Computed values

r2SCAN run on PbLuInS4 (Pnma) finished: density = 6.44 g/cm³
a symmetry test for polarity (on r²SCAN's structure) run on LiBe₂BS₄ (I4̄2m) finished: ideal polarisation reversal field = 0.0 MV/cm
r²SCAN+rVV10 run on NaNbS₂ (P6̄m2) finished: average volume per atom = 17.8 Å3/atom [expt.: NaNbS2 (P63/mmc): volume 17.81 Å³/atom (diffraction)]
PBEsol run on La2LuTh (P-3m1) finished: E_form = 0.06 eV per atom
PBEsol run on TiGeSb (P4/nmm) finished: ρel-ph (T = 300 K, lowest-resistivity direction) = 16.07 μΩ-cm, maximum-to-minimum directional resistivity ratio = 3.76, line resistivity at 8 nm linewidth and 300 K (square cross-section) = 34.3 μΩ-cm
LDA run on Rb₃CuTiS₄ (C2) finished: E_form = -1.23 eV per atom
HSE06 run on OsPdAs₄ (Fdd2) finished: theoretical E_gap = 0.60 eV
anisotropic Eliashberg theory in PBEsol run on LuTl (Pm3̄m) finished: critical temperature within the anisotropic Migdal–Eliashberg formalism = 0.8 K
r²SCAN+rVV10 run on YTl₆H (P4/nmm) finished: average volume per atom = 25.4 Å3/atom
HSE06 run on NaBeP (C2/m) (remark: without LO-TO splitting) finished: highest-frequency Γ mode without LO–TO splitting = 749 cm-1
r²SCAN+rVV10 run on simple cubic Bi (Pm-3m), no spin finished: density = 10.27 g/cm³, energy of cohesion = 2.49 eV per atom, DOS(EF) = 0.525 per eV per atom [expt.: Bi (R-3m): density 9.807 g/cm³ (293 K), cohesive energy 2.15 eV per atom]
r²SCAN+rVV10 with independent particles and HSE06's gap, at long wavelengths run on Li₂BeO₂ (P3̄m1), gap: HSE06, wavelength: 589, thickness: 500 finished: independent-particle refractive index in the long-wavelength limit = 1.74, static birefringence Δn (IPA) = 0.027